Calculated properties

Formula, Space group, System, Functional, Remark, Result, observed
MAX-phase V₂GaC, -, +1.5% biaxial strain in the (0001) plane, optB86b-vdW, -, electronic density of states near the Fermi level (within about 0.2 eV) 0.585 states/eV per atom; strain energy 5.176 meV per atom; avg. in-plane stress (+ = tension) 4.658 GPa, -
zinc-blende GaN, -, -, DFT-HSE06, -, calculated bandgap energy 3.00 eV, "band gap 3.3 eV (zincblende, 0 K)"
ordered Hf₀.₇₅Zr₀.₂₅Pd₂, Immm, -, DFT-r2SCAN, -, electronic density of states near the Fermi level (within about 0.4 eV) 0.512 states/eV per atom; maximum phonon frequency at Γ (simulation cell) 192.4 cm^-1; formation energy referenced to the I4/mmm phases of HfPd₂ and ZrPd₂ 0.145 meV per atom, -
Sr₂ZrPbO₆, P2₁/c, -, DFT-r2SCAN, -, mean interatomic distance between zirconium and its 6 nearest neighbouring atoms 2.095 Å; mean interatomic distance between lead and its 6 nearest neighbouring atoms 2.171 Å, -
PbO₂, C2/m, at 12 GPa, DFT-r2SCAN, -, atomic volume 11.8 Å3/atom, PbO2 (P42/mnm) at ambient pressure: volume 13.88 Å³/atom (diffraction)
BaLaAu₂Zn₂, P3̄m1, -, BLYP, -, atomic volume 27.4 Å3/atom, -
Sc2O3, Immm, -, SevenNet-l3i5 (machine-learned potential), -, atomic volume 12.8 Å3/atom, Sc2O3 (Ia-3): volume 11.80 Å³/atom (diffraction)
BaGa3Cd, I4mm, -, PET-OMAD-S (machine-learned potential), without LO-TO splitting, top zone-centre optical mode 165 cm^-1, -